Simulation summary

We ran DFT-PBEsol on Hf2ZrGeO8 [Cmmm] and found that its energy of formation is -3.08 eV per atom.
We ran DFT (LDA) on ZnFeO$_2$ [P4/mmm, no. 123] (remark: doubtful: it includes the strain energy of another functional's geometry) and found that its energy of formation is -1.37 eV per atom.
We ran SCAN on BaPd$_2$PGe [P4mm, no. 99] and found that its energy of formation is -0.77 eV per atom.
When Rb$_2$N$_2$O$_3$S$_3$ [Pm, no. 6] is calculated with revPBE, the energy of formation is -0.57 eV per atom.
When GaB$_3$N$_2$P$_2$ [P3m1, no. 156] is calculated with PET-OMat-S (machine-learned potential) (remark: doubtful: it includes the strain energy of another functional's geometry), the energy of formation is 0.13 eV per atom.
We ran DFT-PBEsol on ZrTaW2Mo4 [R-3m] and found that its energy of formation is -0.09 eV per atom.
We ran PW91 on BaNi2Sb2O8 [R3] (remark: doubtful: it includes the strain energy of another functional's geometry) and found that its energy of formation is -1.27 eV per atom.
We ran DFT (r2SCAN) on YTaO4 [P-4m2] and found that its energy of formation is -3.36 eV per atom. As measured, YTaO4 (M' monoclinic, P2/c) has a formation enthalpy of -2067 kJ/mol, or -3.571 eV/atom (powder, 298 K, oxide melt solution calorimetry with literature oxide enthalpies).
We ran DFT-PBE on magnesium metasilicate [R32, no. 155] (remark: doubtful: it includes the strain energy of another functional's geometry) and found that its energy of formation is -2.59 eV per atom. Experimentally, MgSiO3 (enstatite (α1), Pbca) has a formation enthalpy of -1550 kJ/mol (298 K).
We ran PET-OMat-S (machine-learned potential) on Hf$_6$AlSiC$_4$ [P$\bar{6}$m2, no. 187] and found that its energy of formation is -0.88 eV per atom.
When TiMn6Al3As3 [P-6m2] is calculated with DFT (LDA) (remark: doubtful: it includes the strain energy of another functional's geometry), the energy of formation is -0.25 eV per atom.
When Ru$_4$Pb$_3$Si [R3, no. 146] is calculated with PET-MAD-S 1.6 (machine-learned potential), the energy of formation is 0.29 eV per atom.
We ran PBE+D3(BJ) on Li2TaNbN2Cl2 [P-6m2] and found that its energy of formation is -0.96 eV per atom.
We ran DFT-PBE on WMoSTe$_3$ [P3m1, no. 156] (remark: doubtful: it includes the strain energy of another functional's geometry) and found that its energy of formation is -0.27 eV per atom.
We ran DFT-PBEsol on IrMnS$_4$ [P2$_1$/c, no. 14] and found that its energy of formation is -0.67 eV per atom.
When ordered In$_{0.5}$Ga$_{0.5}$P [P3m1, no. 156] is calculated with MACE-MPA-0 (machine-learned potential), the energy of formation is -0.30 eV per atom.
We ran revPBE on MgCoTe$_2$ [P$\bar{4}$m2, no. 115] (remark: not the ground state; doubtful) and found that its energy of formation is -0.20 eV per atom.
We ran SevenNet-l3i5 (machine-learned potential) on rock-salt chromium mononitride [Fm$\bar{3}$m, no. 225] (remark: not the ground state) and found that its energy of formation is -0.43 eV per atom. In experiments on it, the formation enthalpy is -123.1 kJ/mol (298 K).
We ran DFT-PBE on Sr$_2$ScNbO$_6$ [Amm2, no. 38] (remark: doubtful: it includes the strain energy of another functional's geometry) and found that its energy of formation is -3.07 eV per atom.
When Ta$_2$AlCN$_2$ [Pm, no. 6] is calculated with WC (remark: doubtful: it includes the strain energy of another functional's geometry), the energy of formation is -0.72 eV per atom.
When RuIrGeSi [P4mm] is calculated with DFT-PBE, the energy of formation is -0.30 eV per atom.
When Li$_2$Ca$_4$ZnCd [R$\bar{3}$m, no. 166] is calculated with PBE+D3, the energy of formation is -0.19 eV per atom.
When Ca2Sb [I4/mmm] is calculated with DFT-PBE, the energy of formation is -0.89 eV per atom.
When YSnGe [Cmcm] is calculated with DFT-PBE, the energy of formation is -0.54 eV per atom.